Simulation summary

Task: estimate the r2SCAN result for Pd2 Sr1 Zn3 (P6/mmm, no. 191).
Answer: volume 18.3 Å³ per atom

Task: estimate the r2SCAN result for CaF2-type CoSi2.
Answer: volume 12.5 Å³ per atom
As measured, it has a volume of 12.87 Å³/atom (diffraction).

Q: What does r2SCAN give for Cs1 Cu1 S4 Y2 (Cmcm, no. 63)?
A: The volume is 24.3 Å³ per atom.

Q: What does r2SCAN give for Heusler Co2NbAl (Fm-3m)?
A: The volume is 13.1 Å³ per atom.